Calculated properties

Calculations on MnCo2In [Fm-3m] with PET-OMat-S (machine-learned potential) yield a B0 of 142 GPa.
Calculations on double perovskite NbLa2LiO6 with HSE06 yield a heat of formation of -3.2 eV per atom.
With PET-OMat-S (machine-learned potential), we obtain for Cd2NiC10N4O8H14Cl4 [P-1] a V/N of 13 Å³ per atom.
Calculations on BN [P-6m2] (+3% uniaxial strain along [1-100]) with LDA (remark: doubtful) yield a directionally averaged hole effective mass (harmonic mean) of 1.261 m0.
Calculations on GaCaP2O8 [C2/m] with MACE-MPA-0 (machine-learned potential) yield a V/N of 13 Å³ per atom.
With r²SCAN, we obtain for GaYO3 [Pm-3m] an electron effective mass of 0.51 m0.
As measured, unstrained In3Ni2 (P-3m1) has a volume of 17.65 Å³/atom (diffraction). With SevenNet-0 (machine-learned potential), we obtain for In3Ni2 [P-3m1] (ε_[11-20] = -0.75%, uniaxial) a V/N of 18 Å³ per atom.
With r²SCAN, we obtain for TaFePb2O6 [Pmm2] (ε_[001] = +2%, uniaxial) (remark: not the ground state) a theoretical band gap Eg of 0.4 eV.
With TASK, we obtain for LiS [I4/mmm] a directionally averaged hole effective mass (harmonic mean) of 0.871 m0.
Calculations on La2C2N4ClF [Pm] with M06 yield a theoretical direct gap Eg,dir of 5.617 eV.
With HSE06, we obtain for Pt6Co2FeMn [P2_1/m] (remark: not the ground state) a net spin moment of 1.4 Bohr magnetons per atom.
Calculations on GaPd [Pnma] with r²SCAN (remark: doubtful: it relaxed to a cell whose proportions differ from the given one's by over 8%) yield a reflectance at 589 nm of 56.22 %, an index of refraction at 589 nm of 1.808, an extinction coefficient κ (λ = 589 nm) of 2.939, an index of refraction at 193 nm of 1.444 and an extinction coefficient κ (λ = 193 nm) of 1.964.